Simulation summary

When Al6O12SrZr (C2) (ε_biax = -3% in the (100) plane) is calculated with SevenNet-l3i5+D3(BJ) (machine-learned potential), the volume is 11.5 Å³/atom.

We ran rigid-ion Morse (force field) on Al4O8Sn (C2/m) (ε_biax = -1.5% in the (001) plane) and found that its volume is 10.0 Å³/atom.

We ran GGA-PBEsol on Ag3AuCu2Sn2 (Pm) (ε_biax = +3% in the (010) plane) and found that its volume is 17.4 Å³/atom.

When Ga3P8V3 (P-6) is calculated with LDA, the volume is 19.2 Å³/atom.

We ran MACE-MPA-0 (machine-learned potential) on LiMn2O3 (C2/c) (remark: not the ground state) and found that its volume is 10.5 Å³/atom.

Experiment gives Ru (P63/mmc) a volume of 13.57 Å³/atom (diffraction). We ran MACE-MPA-0 (machine-learned potential) on ruthenium metal (Fm-3m) and found that its volume is 14.0 Å³/atom.

When Si2GeSn (P-4m2) (-1% biaxial strain in the (001) plane) is calculated with LDA, the volume is 23.2 Å³/atom.

Experimentally, NiSi (Pnma) has a volume of 12.10 Å³/atom (diffraction). When CsCl-type nickel monosilicide is calculated with GFN1-xTB (tight binding), the volume is 13.0 Å³/atom.

We ran SevenNet-l3i5 (machine-learned potential) on Au2CoCuSn4 (P2/m) and found that its volume is 20.7 Å³/atom.

Experiment gives FeTe2 (Pnnm) a volume of 21.44 Å³/atom (diffraction). When iron ditelluride (P-3m1) is calculated with rev-vdW-DF2, the volume is 22.8 Å³/atom.

When LiHg2Al2 (P4/nmm) is calculated with PET-OMAD-S (machine-learned potential), the volume is 20.9 Å³/atom.

In experiments on ZrO2 (P21/c), the volume is 11.73 Å³/atom (298 K, diffraction). We ran GGA-PBEsol on ZrO2 (Pnma) and found that its volume is 21.0 Å³/atom.

We ran GFN1-xTB (tight binding) on CSi3 (R3m) (remark: doubtful: it relaxed to a cell whose proportions differ from the given one's by over 8%) and found that its volume is 16.3 Å³/atom.

We ran r2SCAN+rVV10 on CdHgSSe (P3m1) and found that its volume is 27.2 Å³/atom.

Experiment gives InAs (F-43m) at ambient pressure a volume of 27.79 Å³/atom (diffraction). We ran GGA-PBE on wurtzite indium(III) arsenide (3 GPa) and found that its volume is 27.9 Å³/atom.

We ran vdW-DF-cx on ReSSe (P-3m1) and found that its volume is 18.4 Å³/atom.

When Ag2As3CsIn2 (P-4m2) (ε_biax = +1.5% in the (001) plane) is calculated with GGA-PBEsol, the volume is 26.4 Å³/atom.

Measurements on Cs4Au6S5 (P31m) at ambient pressure find a volume of 32.04 Å³/atom (diffraction). We ran PET-MAD-S 1.6 (machine-learned potential) on Cs4Au6S5 (P31m) (at 1 GPa) and found that its volume is 31.2 Å³/atom.

When SrPbTi2O6 (P4/mmm) is calculated with GGA-PBE, the volume is 12.3 Å³/atom.

We ran GGA-PBE on AgNiAsCl (R3m) (-0.8% biaxial strain in the (0001) plane) and found that its volume is 18.5 Å³/atom.

We ran GGA-PBEsol on AsGa3N2 (P3m1) and found that its volume is 14.7 Å³/atom.

When Hf2SnO6 (P-3m1) is calculated with SevenNet-0 (machine-learned potential), the volume is 11.2 Å³/atom.

When Ba2HfZrTe6 (P-3m1) is calculated with GGA-PBE, the volume is 35.0 Å³/atom.

In the lab, CuInO2 (R-3m) shows a volume of 13.60 Å³/atom (diffraction). When 2H-CuInO2 (P63/mmc) is calculated with PBEsol+U, the volume is 13.7 Å³/atom.

When Cd2SeTe (R-3m) is calculated with PET-MAD-S 1.6 (machine-learned potential), the volume is 25.5 Å³/atom.

When GeSi3 (P3m1) (-1.5% biaxial strain in the (0001) plane) is calculated with Tersoff (force field), the volume is 20.2 Å³/atom.

When 1T-vanadium dichloride (P-3m1) is calculated with LDA (remark: not the ground state), the volume is 19.5 Å³/atom.

We ran GGA-PBEsol on ordered Sn0.5Si0.5C (P3m1) (-3% uniaxial strain parallel to [0001]) and found that its volume is 12.8 Å³/atom.

When BaCl2O2Sn (P4mm) is calculated with MACE-MPA-0 (machine-learned potential), the volume is 21.9 Å³/atom.

We ran r²SCAN on Ge2MoNbSi2 (Pm) (ε_biax = -1.5% in the (001) plane) and found that its volume is 15.2 Å³/atom.

When La2ScTiO6 (P4/mmm) is calculated with LDA, the volume is 12.2 Å³/atom.

When MgNiO6Ti2 (R3) (ε_biax = -1% in the (0001) plane) is calculated with SevenNet-l3i5+D3(BJ) (machine-learned potential), the volume is 10.1 Å³/atom.